Simulation summary

In experiments on PrPt2 (Fd-3m), a = 7.711 Å (MgCu2 type).
Q: What does r²SCAN give for C15 PrPt₂?
A: The lattice constant a is 7.785 Å.

Task: estimate the PBE result for Cs₂Hg₃I₈ (Cm) (remark: it relaxed far from the starting structure).
Answer: lattice constant a 7.669 Å, lattice parameter b 22.778 Å, lattice constant c 8.293 Å and crystallographic angle β 109.46 °

Q: What does B3LYP give for spinel CdIn₂O₄?
A: The computed electronic band gap is 2.69 eV.

Experiment gives Eu2ZnGe2OS6 (P-421m) a = 9.397, c = 6.159 Å (powder XRD).
Q: What does r2SCAN+rVV10 give for Eu2ZnGe2OS6 (P-421m)?
A: The lattice constant a is 9.316 Å and the lattice constant c is 6.106 Å.

Experimentally, FeSO4 (CrVO4 type, Cmcm) has an ordered moment of 4.1 μB (for Fe).
Task: estimate the LDA result for β-FeSO₄.
Answer: Fe spin magnetic moment m_s 3.24 Bohr magnetons

In the lab, Nb3Al (Pm-3n) shows a = 5.187 Å (A15, pressed powder fired in helium).
Q: What does optB86b-vdW give for A15 Nb₃Al (Pm-3n)?
A: The lattice constant a is 5.167 Å.

When NbN (phase not stated) is measured, the formation enthalpy is -237.7 kJ/mol (298 K).
Task: estimate the r2SCAN0 result for cubic NbN.
Answer: enthalpy of formation -1.09 eV/atom

Task: estimate the BEEF-vdW result for 312 MAX phase Ti₃GeC₂.
Answer: enthalpy of formation -0.82 eV/atom